When Ge₃Ir₂Te₃ (R3̄) is calculated with r2SCAN+rVV10, the bulk modulus is 109 GPa.
We ran r2SCAN+rVV10 on BiTcO5 (P-1) and found that its bulk modulus is 18 GPa.
We ran DFT (r2SCAN) on Cu27Se16 (P2) and found that its bulk modulus is 82 GPa.
When orthorhombic BaCl₂ is calculated with r2SCAN+rVV10, the bulk modulus is 36 GPa. In the lab, it shows a bulk modulus of 47.2 GPa.
When Ni5Be4Si2 (Immm) is calculated with DFT (r2SCAN), the bulk modulus is 187 GPa.
When AlY₂Si₂ (P4/mbm) is calculated with DFT (r2SCAN), the bulk modulus is 93 GPa.
When BeZn₆HgTe₈ (P4̄2m) is calculated with r2SCAN+rVV10, the bulk modulus is 52 GPa.
We ran DFT (r2SCAN) on Ir₅Ge₃ (R3̄m) and found that its bulk modulus is 236 GPa.
We ran r2SCAN+rVV10 on KBC₇ (P6̄m2) and found that its bulk modulus is 109 GPa.
When TiTlLi₂CsO₄ (Ima2) is calculated with r2SCAN+rVV10, the bulk modulus is 45 GPa.
We ran DFT (r2SCAN) on Pt₄SrP₆ (P2₁/c) and found that its bulk modulus is 146 GPa.
When ScNa₃F₆ (Ia3̄) is calculated with r2SCAN+rVV10, the bulk modulus is 49 GPa. In experiments on ScNa3F6 (P21/c), the bulk modulus is 46 GPa (single crystal, high-pressure single-crystal X-ray diffraction).